Calculated properties

Crystal & Space group & Case & Method & Remark & Result & expt. \\
\hline
AgAuSn$_8$ & C222 & - & GGA-PBEsol & - & density of states within about 0.4 eV of the Fermi level 0.417 states/eV per atom; energy of mixing from AuSn4 and AgSn4 in the Ccce structure -0.163 meV/atom & - \\
ZrCuSn & Pnma & - & r²SCAN & - & lattice constant a 6.706 Å; lattice constant b 4.323 Å; lattice constant c 7.722 Å; density 8.114 g/cm³; mean distance to the nearest neighbour 2.690 Å; shortest distance between two atoms 2.554 Å & a = 6.628 Å (experimental cell quoted from ICSD 190123, on the paper's own axes) \\
IrCoPtAl & P4mm & - & PET-OMat-S (machine-learned potential) & - & shear modulus (Hill average) 94.09 GPa; Young's modulus (Hill average) 243.8 GPa; elastic constant C11 347.7 GPa; elastic constant C12 82.20 GPa; elastic constant C13 163.4 GPa; elastic constant C33 276.8 GPa & - \\
TiRh3 & Pm-3m & Sr substituting for Rh, 1 in 24 & GGA-PBEsol & - & substitution energy 3.54 eV & - \\
Sr$_2$AgPdAu$_8$ & P-6m2 & - & BEEF-vdW & doubtful & density of states within about 0.4 eV of the Fermi level 0.320 states/eV per atom & - \\
beta-silver aluminate & - & zinc atom occupying an aluminum lattice site ($\mathrm{Zn_{Al}}$), 1 in 8 & r²SCAN+rVV10 & - & substitution energy 6.02 eV & - \\
MoPd2Si3 & Pmc21 & (110) surface, 9.6 Å film & r²SCAN & - & surface energy 1.89 J/m2 & - \\
TeSO$_4$(0 1 0) surface & Ima2 & 12.3 Å film & GGA-PBEsol & - & ionization energy 7.07 eV & - \\
InSbSTe$_2$ & P1 & neutral indium monovacancy ($\mathrm{V_{In}}$) (site 2 of 2), 30-atom cell, from the pure elements & r²SCAN+D4 & doubtful & formation energy 2.15 eV & - \\
TiCoNiZn & F-43m & neutral titanium antisite on the cobalt site ($\mathrm{Ti_{Co}}$), 32-atom cell, from the pure elements & r²SCAN & doubtful & formation energy -0.76 eV & - \\
Hf4Ru7Si6 & Im-3m & neutral Hf vacancy, 34-atom cell & HSE & - & density of states within about 0.4 eV of the Fermi level 0.406 states/eV per atom & - \\
BaAuIn2Ge & I4mm & (100) surface, 4.7 Å film & HSE & doubtful: it includes the strain energy of another functional's geometry & surface energy 0.66 J/m2 & - \\